Simulation summary

| Crystal | Space group | System | measured | Theory | Volume [Å³/atom] |
|---|---|---|---|---|---|
| Ta<sub>2</sub>WCo<sub>9</sub> | #160 | +1.5% [11-20] uniaxial strain | - | GGA-PBEsol | 11.5 |
| rutile hafnium oxide | #136 | - | HfO2 (P21/c): volume 11.53 Å³/atom (diffraction) | GGA-PBEsol | 12.3 |